Computed values

Compound & Symmetry & Case & Method & Remark & Magnetic moment per atom [μB per atom] & measured \\
\hline
Co2NiRhAg4Cu8 & P4mm & - & r²SCAN & - & 0.23 & - \\
monoclinic CdNiCl$_4$ & #12 & sheet, 2 layers & HSEsol & - & 0.33 & - \\
L12 Ni$_3$Mn & - & (111) slab, 4.0 Å film & GGA-PBEsol & - & 1.38 & - \\
tetragonal EuAl$_4$ & #139 & - & GGA-PBE & - & 1.39 & saturation moment per atom 1.36 μB (tetragonal BaAl4-type, single crystal, in a saturating field, 2 K, magnetisation versus field) \\
monoclinic TiTaO$_4$ & #14 & - & GGA-PBE & - & 0.16 & - \\
Ni & - & - & GGA-PBEsol & - & 0.66 & saturation moment per atom 0.6043 μB \\
monoclinic HfVO$_4$ & #14 & (001) slab, 5.1 Å film & r²SCAN & - & 0.17 & - \\
cubic Co$_3$Cu & #221 & - & GGA-PBE & - & 1.29 & - \\
B19 TiAu & - & (110) slab, 3.6 Å film & GGA-PBEsol & - & 0.68 & - \\
VSe & - & (11-20) film, about 7 Å thick, with S for the outermost Se & GGA-PBE & - & 1.05 & - \\
TiFeSb & - & (110) film, about 8 Å thick, with Mn for the outermost Ti & GGA-PBEsol & doubtful & 0.45 & - \\
L11 NiCu & R-3m & (10-10) surface, 3.6 Å film & GGA-PBEsol & - & 0.27 & - \\